Computed values

[vdW-DF2] MnCu4S5 (I-4), (100) surface, 8.1 Å film: magnetic moment = 0.10 μB per atom
[GAM] TlBC4N4 (C2/c), Si_C defect, 1 in 16 (remark: doubtful: it includes the strain energy of another functional's geometry): substitution energy = 2.08 eV
[HSE06] PdTl2 (101) (I4/mcm), 8.7 Å film: work function = 3.88 eV
[WC] BaZrO3 (I4/mcm), Ta_Zr defect, 1 in 8 (remark: doubtful): net spin moment of the cell = 0.001 μB, largest spin moment on one atom = 0.000 μB
[PBEsol] CaMg5Se6 (010) (C2/m), 11.7 Å film: surface energy = 0.86 J/m²
[vdW-DF3-opt2] Nb8As3P5 (Pmm2): density of states within about 0.4 eV of the Fermi level = 0.295 states/eV per atom
[r2SCAN+D3(BJ)] BiSb3Se4Te2 (Cm), 2D slab, 3 layers (remark: doubtful): electron affinity = 4.65 eV
[MACE-MPA-0 (machine-learned potential)] Hf2IrSi2 (C2/m), Bi substituting for Si, 1 in 12: substitution energy = 3.20 eV
[MS-PBEl] RuCuO4 (P21/c): density of states within about 0.4 eV of the Fermi level = 0.608 states/eV per atom
[r2SCAN+rVV10] TiMnO4 (P2/c) (remark: not the ground state): largest spin moment on one atom = 2.591 μB
[LDA] ScInGaN3 (P3m1), Cd substituting for Sc (site 2 of 2), 1 in 6 (remark: doubtful): net spin moment of the cell = 0.000 μB, largest spin moment on one atom = 0.000 μB
[PBEsol] MgBe2Se3 (Cc), (010) surface, 17.3 Å film: surface energy = 0.53 J/m²
[optB88-vdW] Mg2Rh5B2Ge (P4/mbm), Al_Ge defect, 1 in 4: density of states within about 0.4 eV of the Fermi level = 0.242 states/eV per atom
[r2SCAN] FeB4 (P63/mmc): volume = 7.2 Å³ per atom; vs experiment: FeB4 (Pnnm): volume = 7.28 Å³/atom (diffraction)
[HSE06] Zr3PtPd2Al3 (P-62m): density of states within about 0.2 eV of the Fermi level = 0.493 states/eV per atom
[r2SCAN+SOC] Nb2W3Si3C8 (P3m1): density of states within about 0.4 eV of the Fermi level = 0.436 states/eV per atom
[r2SCAN-L] In2SbSe (P4/mmm): density of states within about 0.4 eV of the Fermi level = 0.321 states/eV per atom
[vdW-DF2] Y3RuAl3Sn2 (10-10) (P-62m), 12.4 Å film: density of states within about 0.2 eV of the Fermi level = 0.524 states/eV per atom
[r2SCAN] Ta3W13 (Amm2), Nb_Ta defect (next to 2 Ta and 6 W), 1 in 6: lattice constant a = 6.376 Å, lattice constant b = 9.021 Å, lattice constant c = 9.028 Å, mean distance from the doped site to its 8 nearest neighbours = 2.773 Å, change in volume per atom = -0.006 %
[TASK] GeSi6 (R-3m), Al substituting for Ge, 1 in 8 (remark: doubtful: the moment doesn't fit the electron count, so bands are partly filled on this k-mesh): net spin moment of the cell = 0.555 μB, largest spin moment on one atom = 0.037 μB
[PBEsol] Zr2Pd2Au (Cmcm): bulk modulus = 156 GPa
[DD-r2SCANH] Cs2PtH4 (P42/mnm), neutral Pt_i defect, 28-atom cell: computed widest gap near the Fermi level = 4.335 eV, computed gap between filled and empty levels = 4.335 eV
[AM05] Ni3CuO (Pm-3m): density of states within about 0.4 eV of the Fermi level = 1.083 states/eV per atom
[r2SCAN+rVV10] Pd4In3 (R-3): density of states within about 0.4 eV of the Fermi level = 0.353 states/eV per atom
[r2SCAN-L] MgBeSi2As2P2 (C2): hole mass (harmonic mean over directions) = 0.340 m_e, energy of mixing from MgBeSi2As4 and MgBeSi2P4 in the I-4 structure = 6.811 meV/atom
[r2SCAN] MgTiO3 (P-1): formation energy = -3.11 eV per atom; vs experiment: MgTiO3 (R-3): formation enthalpy = -1570 kJ/mol, or -3.26 eV/atom (298 K, Kubaschewski's thermochemical tables)
[r2SCAN] lonsdaleite Ge, Bi_Ge defect, 1 in 48: lattice constant a = 4.029 Å, lattice constant c = 6.628 Å, mean distance from the doped site to its 4 nearest neighbours = 2.720 Å, change in volume per atom = 2.268 %
[r2SCAN] Nb8B4Sn2SeS (Imm2): volume = 15.6 Å³ per atom
[PBEsol] BaSiF6 (Fm-3m): volume = 19.4 Å³ per atom; vs experiment: BaSiF6 (R-3m): volume = 13.08 Å³/atom (diffraction)
[HSE06] LaCu7O12 (Im-3): density of states within about 0.4 eV of the Fermi level = 0.245 states/eV per atom
[PBEsol] BaPd5Ga2 (100) (Immm), 9.9 Å film: surface energy = 1.15 J/m²
[HSE06] La3Y2 (R-3m): computed band gap = 0.00 eV